Computed values

Compound; Symmetry; Case; Method; Work function [eV]; observed
Tb4Bi3; I-43d; (100) surface, ending in half a plane of Bi over 2 Tb; r2SCAN+rVV10; 3.52; -
Hf2Ta2C3; C2/m; (001) surface, ending in Hf over C; DFT-r2SCAN; 3.25; -
SrRu₂Zn₂B; P4/mmm; (100)-oriented surface, top layer SrRuB, then RuZn₂; DFT-r2SCAN; 3.12; -
Cu3Au-type Ni₃In; -; (110)-oriented surface, top layer 2 Ni, then NiIn; DFT-r2SCAN; 4.26; -
La₄MgCo; F4̄3m; (100)-oriented surface, top layer 2 Mg, then La; DFT-r2SCAN; 3.17; -
La9Al3O2; P-3m1; (10-10) surface, ending in LaAl over 2 La; DFT-r2SCAN; 2.88; -
La₂MgPd₂; P4/mbm; (100)-oriented surface, top layer Mg, then Pd; DFT-r2SCAN; 3.34; -
Ca₄MgAu; F4̄3m; (100)-oriented surface, top layer 4 Ca, then Ca; DFT-r2SCAN; 2.77; -
CoPdO₂ delafossite; -; (0001)-oriented surface, top layer Pd, then O; r2SCAN+U; 4.40; work function = 7.8 eV (single crystal, (0001) face, scanning tunnelling microscopy)
La₅Ru₃Al₂; I2₁3; (110)-oriented surface, top layer LaAl, then La; DFT-r2SCAN; 3.20; -
Ti₃O₂; R3̄c; (0001)-oriented surface, top layer O, then 3 Ti; DFT-r2SCAN; 4.46; -
Y4Ag3Au; P4/mmm; (100) surface, ending in half a plane of Y over Ag3Au; DFT-r2SCAN; 3.17; -